- RbSr$_3$ZnPAs$_2$ (Pmm2): r²SCAN E$_{form}$ -0.80 eV/atom
- TaIrPtAl (R3m), on the lattice of TaIrCoAl: HISS calculated bandgap energy 0.00 eV
- YCuTeS (Cm): PBEsol average distance between each S atom and its closest neighbour 2.307 Å, average distance between each Te atom and its closest neighbour 2.567 Å
- CaPtGeSi2 (Fmm2): WC calculated bandgap energy 0.00 eV
- CrAu4 (I4/m): r²SCAN (remark: not the ground state) electronic DOS in a window of about ±0.2 eV centered on the Fermi energy 0.391 states/eV per atom, spin polarisation in the vicinity of the Fermi level 20.12 %, highest spin magnetic moment among all atomic sites 3.922 Bohr magnetons; vs experiment: ordered moment 3.2 μB (Au4X structure, for Cr, literature magnetic measurement)
- Sc4GaN5 (Immm): r²SCAN calculated smallest valence-to-conduction band gap at the same k-point 1.230 eV
- Ga$_2$Al$_4$P$_3$Sb$_3$ (P$\bar{4}$m2): PET-MAD-S 1.6+D3(BJ) (machine-learned potential) E$_{form}$ -0.36 eV/atom
- Au2GeSe2Te (Imm2): r²SCAN+SOC E$_{form}$ -0.02 eV/atom
- Ag$_3$AlGa$_2$O$_6$ (C2/m), under uniaxial strain of +2% in the [001] direction, other dimensions fixed: r²SCAN lowest zone-center optical phonon frequency (negative if imaginary) 85.20 1/cm, average high-frequency dielectric constant 5.548, n$_∞$ (orientational average) 2.356
- SrYZn$_2$Ga$_2$ (P$\bar{3}$m1): SevenNet-l3i5 (machine-learned potential) bulk modulus 49 GPa
- In$_2$SnS (R$\bar{3}$m): HSE06 E$_{form}$ -0.14 eV/atom
- Ba$_2$Pt$_2$Zn (Immm): PBEsol E$_{form}$ -0.64 eV/atom
- Ti3Ag4 (I4/mmm): AM05 net spin moment 0.09 μB per atom
- Mg$_6$NPAs$_2$ (Fm$\bar{3}$m): DD-r²SCANH calculated bandgap energy 1.77 eV
- AgAlSiSe4 (I-4): DD-r²SCANH calculated bandgap energy 3.28 eV
- Cs₂AlCl₅ (I4mm): PBEsol electron effective mass m* 0.57 mₑ
- BaCdCuAs$_2$ (I$\bar{4}$m2): PET-OMAD-S (machine-learned potential) bulk modulus 56 GPa
- CuAl2-type FeGe$_2$, under uniaxial strain of -2.4% in the [001] direction, other dimensions fixed: r²SCAN net spin moment 0.53 μB per atom
- WNi$_3$ (Pm$\bar{3}$n): rev-vdW-DF2 E$_{form}$ -0.08 eV/atom
- CsKAg$_2$Te$_2$ (P$\bar{3}$m1): PBEsol+D3(BJ) harmonic mean of the directional hole effective masses 0.139 mₑ
- Ca$_2$CdTe$_2$S (Immm): PBEsol bulk modulus 47 GPa
- FeN$_4$ (P$\bar{1}$), biaxial ε$_∥$ = -1%, (001) plane: r²SCAN lowest zone-center optical phonon frequency (negative if imaginary) 332.4 1/cm
- KAgGa$_2$S$_4$ (I$\bar{4}$2m): AM05 calculated bandgap energy 1.02 eV
- KAg$_2$SbCl$_6$ (R$\bar{3}$): PBEsol G$_{VRH}$ 5.47 GPa, Young's modulus (Voigt–Reuss–Hill average) 14.63 GPa, C11 28.05 GPa, C12 14.76 GPa, C13 9.73 GPa